Calculated properties

crystal, symmetry, case, method, remark, result, expt.
W3SeS, Cmcm, same cell size and shape as Nb3SeS, rev-vdW-DF2, doubtful, N(E) within ~0.2 eV of E_F 0.993 states/eV per atom, -
AgCuSe6, C2/m, +2% biaxial strain in the (100) plane, HSE06 hybrid DFT, -, N(E) within ~0.2 eV of E_F 0.256 states/eV per atom, -
Cr4Ru, I4/m, (100) in-plane biaxial strain of -2%, r2SCAN meta-GGA, -, N(E) within ~0.2 eV of E_F 1.052 states/eV per atom; strain energy 13.91 meV atom⁻¹; average in-plane stress (σ_xx + σ_yy)/2 (tensile > 0) -9.825 GPa, -
Ni5LiP, P4/mmm, -, r2SCAN+rVV10, -, N(E) within ~0.2 eV of E_F 0.812 states/eV per atom; electron spin polarization in an energy window around E_F -58.26 %; largest local spin magnetic moment μ_spin 0.496 μ_B, -
Ta3NbRu3Co, Amm2, -, BEEF-vdW, -, N(E) within ~0.2 eV of E_F 0.893 states/eV per atom, -
AlNb2Mo, Immm, -, DFT (PBEsol), -, N(E) within ~0.2 eV of E_F 0.837 states/eV per atom; mean Fermi speed 3.057 10⁵ m/s, -
RhCo3, P-6m2, -, r2SCAN+rVV10, -, N(E) within ~0.2 eV of E_F 0.776 states/eV per atom; mean Fermi speed 3.887 10⁵ m/s; electron spin polarization in an energy window around E_F -60.28 %; largest local spin magnetic moment μ_spin 1.921 μ_B, -
HfTiZr4Ga4, P4/m, -, r2SCAN meta-GGA, doubtful, N(E) within ~0.2 eV of E_F 0.625 states/eV per atom, -
Fe2Co3Pt2Ni, I-4m2, -, r2SCAN meta-GGA, -, N(E) within ~0.2 eV of E_F 0.819 states/eV per atom; electron spin polarization in an energy window around E_F -68.47 %; largest local spin magnetic moment μ_spin 3.161 μ_B, -
Ir3Fe3Cu2, Cmmm, -, r2SCAN meta-GGA, -, N(E) within ~0.2 eV of E_F 0.702 states/eV per atom; electron spin polarization in an energy window around E_F -9.24 %; largest local spin magnetic moment μ_spin 3.057 μ_B, -
EuCa6, R-3, "+2.4% (0001) biaxial strain, out-of-plane dimension fixed", DFT (PBEsol), "doubtful: the average over energy may be far from the value at the Fermi level itself, and can even change the other way", N(E) within ~0.2 eV of E_F 1.429 states/eV per atom, -
Heusler MnCo2Ge, -, "+2% (111) biaxial strain, out-of-plane dimension fixed", DFT (PBEsol), -, N(E) within ~0.2 eV of E_F 0.339 states/eV per atom; mean Fermi speed 4.839 10⁵ m/s; electron spin polarization in an energy window around E_F 95.20 %; largest local spin magnetic moment μ_spin 3.030 μ_B; strain energy 14.48 meV atom⁻¹; average in-plane stress (σ_xx + σ_yy)/2 (tensile > 0) 9.713 GPa, "unstrained MnCo2Ge (Fm-3m): ordered moment = 3.25 μB (for Mn, XMCD)"